{"formula": "Ta₆Co₈Be₁₅ (111) surface", "sg": "Fm3̄m", "case": "no spin", "xc": "r2SCAN", "E_surf [J/m2]": 2.85}
{"formula": "SrPbAl4O2(BO3)4", "sg": "P-1", "xc": "r2SCAN", "ρ_calc [g/cc]": 3.77, "cohesive energy per atom [eV/atom]": 6.31}
{"formula": "Ni₂SnO₄", "sg": "Fd3̄m", "xc": "r2SCAN+U+rVV10", "average volume per atom [A^3/atom]": 11.1}
{"formula": "Ca2MgGeO", "sg": "Imma", "xc": "r2SCAN", "ρ_calc [g/cc]": 3.39, "energy relative to the most stable decomposition products [meV per atom]": 145, "cohesive energy per atom [eV/atom]": 4.06, "N(EF) [per eV per atom]": 0.06}
{"formula": "BaLaF₅", "sg": "P6₃/mmc", "xc": "r2SCAN+U", "calculated band-gap energy [eV]": 6.06}
{"formula": "Mg₄Mn₄Fe₃H₂₂", "sg": "P4̄3m", "xc": "r2SCAN", "average volume per atom [A^3/atom]": 7.5}
{"formula": "Be2GeSiN4", "sg": "I-42m", "case": "(110) surface", "xc": "r2SCAN", "remark": "may be polar", "E_surf [J/m2]": 3.11}
{"formula": "P₁₅S₂", "sg": "P1", "xc": "HSE06", "calculated Eg^dir [eV]": 0.82}
{"formula": "MgIn₆Ti(BO₃)₈", "sg": "R3̄", "xc": "HSE06", "calculated band-gap energy [eV]": 4.16}
{"formula": "LaZr₂N₃", "sg": "Immm", "xc": "PBEsol", "average volume per atom [A^3/atom]": 14.3}
{"formula": "Zr₂N₂Se", "sg": "P6₃/mmc", "xc": "HSE06", "net spin moment [μB/atom]": 0.00}
{"formula": "Si₂(CN₂)N₂ (011) surface", "sg": "Aea2", "xc": "r2SCAN", "remark": "may be polar", "E_surf [J/m2]": 1.82}
{"formula": "Zr2GeSeS4", "sg": "P21/m", "case": "(101) surface", "xc": "r2SCAN", "E_surf [J/m2]": 0.07}
{"formula": "Na₃SiTe₃", "sg": "P2₁/c", "xc": "r2SCAN+rVV10", "average volume per atom [A^3/atom]": 30.4, "observed": "volume = 30.87 Å³/atom (diffraction)"}
{"formula": "Co₂GaSb", "sg": "P2₁", "xc": "r2SCAN+rVV10", "ρ_calc [g/cc]": 9.30, "energy relative to the most stable decomposition products [meV per atom]": 230, "cohesive energy per atom [eV/atom]": 3.88, "N(EF) [per eV per atom]": 0.13}
{"formula": "Cs₂Rb₂PdTe₂Cl₂ (221) surface", "sg": "Cmmm", "xc": "r2SCAN+rVV10", "ionization potential [eV]": 3.67}